Simulation summary

With r2SCAN, we obtain for Ba4SbICl4 (Cm) (uniaxial [010] strain of +1%) a lattice constant a of 19.09 angstrom, a b-axis length of 4.981 angstrom, a c lattice constant of 8.236 angstrom, a calculated density of 3.987 g/cc, an average nearest-neighbor distance of 3.204 angstrom and a min. Ba–1NN distance of 3.055 angstrom.
Calculations on SrPdSb (P-6m2) (+3% uniaxial strain along [1-100]) with r2SCAN yield a lattice constant a of 4.648 angstrom, a c lattice constant of 4.495 angstrom, a calculated density of 6.387 g/cc, an average nearest-neighbor distance of 2.905 angstrom, a min. Sb–1NN distance of 2.645 angstrom and a distance from Sb to its farthest first-shell neighbor of 2.669 angstrom.
With HSE06, we obtain for Ba2ScTaO6 (P4/mmm) a lattice constant a of 5.837 angstrom, a c lattice constant of 4.094 angstrom, a calculated density of 7.103 g/cc and an average nearest-neighbor distance of 2.180 angstrom.
Calculations on TaWMoP3 (R3) with r2SCAN yield a lattice constant a of 5.653 angstrom, a c lattice constant of 9.670 angstrom, a calculated density of 10.30 g/cc and an average nearest-neighbor distance of 2.472 angstrom.
Calculations on Al4NP3 (Amm2) with r2SCAN yield a lattice constant a of 3.669 angstrom, a b-axis length of 7.378 angstrom, a c lattice constant of 10.37 angstrom, a calculated density of 2.543 g/cc and an average nearest-neighbor distance of 2.144 angstrom.
Calculations on Al2WO6 (P-31m) (under 5 GPa) with r2SCAN yield a lattice constant a of 4.727 angstrom, a c lattice constant of 4.248 angstrom, a calculated density of 6.742 g/cc, an average nearest-neighbor distance of 1.885 angstrom, a min. W–1NN distance of 1.918 angstrom and a distance from W to its farthest first-shell neighbor of 1.918 angstrom.
With r2SCAN, we obtain for Mg2HgZnS4 (R3m) a lattice constant a of 3.991 angstrom, a c lattice constant of 39.45 angstrom, a calculated density of 4.055 g/cc and an average nearest-neighbor distance of 2.422 angstrom.
With r2SCAN, we obtain for Sn3SiGe4 (Amm2) (under biaxial strain of -0.5% in the (100) plane) a lattice constant a of 4.242 angstrom, a b-axis length of 8.422 angstrom, a c lattice constant of 11.97 angstrom, a calculated density of 5.239 g/cc, an average nearest-neighbor distance of 2.529 angstrom and a min. Si–1NN distance of 2.516 angstrom.
With r2SCAN, we obtain for Mo2IrRh (P4/mmm) a lattice constant a of 3.877 angstrom, a c lattice constant of 3.889 angstrom, a calculated density of 13.83 g/cc, an average nearest-neighbor distance of 2.742 angstrom, a min. Mo–1NN distance of 2.742 angstrom and a distance from Mo to its farthest first-shell neighbor of 2.746 angstrom.
Calculations on GaAl5P5As (Cm) (under 1 GPa) with r2SCAN yield a lattice constant a of 16.89 angstrom, a b-axis length of 3.883 angstrom, a c lattice constant of 7.765 angstrom, a calculated density of 2.910 g/cc, an average nearest-neighbor distance of 2.366 angstrom and a min. Al–1NN distance of 2.358 angstrom.
Calculations on InBi (P4/nmm) with PBEsol yield a lattice constant a of 4.884 angstrom, a c lattice constant of 4.901 angstrom, a calculated density of 9.198 g/cc, an average nearest-neighbor distance of 3.121 angstrom and a mean bond length at the Bi site for 4-fold coordination of 3.121 angstrom. Experimentally, InBi (P4/nmm) has a = 4.991, c = 4.776 Å (single crystal, single-crystal X-ray diffraction).
Calculations on alpha-AgGaO2 (R-3m) (at 5 GPa) with r2SCAN yield a lattice constant a of 2.956 angstrom, a c lattice constant of 18.52 angstrom, a calculated density of 7.449 g/cc, an average nearest-neighbor distance of 2.006 angstrom, a min. Ga–1NN distance of 1.982 angstrom and a distance from Ga to its farthest first-shell neighbor of 1.982 angstrom. Measurements on AgGaO2 (3-layer polytype, R-3m) at ambient pressure find a = 2.989, c = 18.534 Å (powder).
With r2SCAN, we obtain for TiIrRhPt (Pmmm) (+3% uniaxial strain along [100]) a lattice constant a of 3.924 angstrom, a b-axis length of 3.826 angstrom, a c lattice constant of 3.868 angstrom, a calculated density of 15.38 g/cc, an average nearest-neighbor distance of 2.721 angstrom and a min. Pt–1NN distance of 2.721 angstrom.
Calculations on BaCdF4 (Cmc21) with r2SCAN yield a lattice constant a of 4.390 angstrom, a b-axis length of 15.93 angstrom, a c lattice constant of 5.875 angstrom, a calculated density of 5.267 g/cc, an average nearest-neighbor distance of 2.268 angstrom and a mean bond length at the Ba site for 9-fold coordination of 2.772 angstrom.
Calculations on Cu6ZnGa (P-6m2) with r2SCAN yield a lattice constant a of 5.136 angstrom, a c lattice constant of 4.202 angstrom, a calculated density of 8.934 g/cc and an average nearest-neighbor distance of 2.553 angstrom.
With r2SCAN, we obtain for Cd2HfSnO6 (R3) (under biaxial strain of -1.5% in the (0001) plane) a lattice constant a of 5.452 angstrom, a c lattice constant of 14.46 angstrom, a calculated density of 8.275 g/cc, an average nearest-neighbor distance of 2.071 angstrom, a min. Cd–1NN distance of 2.195 angstrom and a distance from Cd to its farthest first-shell neighbor of 2.203 angstrom.